{"compound": "trigonal InGaPAs", "space_group": "P3m1", "system": "-2.4% (0001) biaxial strain", "method": "PW91", "computed band gap [eV]": 0.0}
{"compound": "NbFeSb half-Heusler", "method": "GW (G0W0@PBE)", "computed band gap [eV]": 0.3, "observed": "band gap = 0.51 eV (at an unstated temperature, from high-temperature transport measurements)"}